Computed values

compound  space group  method  result  measured
zinc-blende InP  F-43m  vdW-DF2  cell volume per atom 28.5 Å³ per atom  volume = 25.03 Å³/atom (diffraction)
tetragonal V5Si3  -  revTPSS  ΔE_f -0.68 eV per atom  formation enthalpy = -94 kcal/mol (298 K)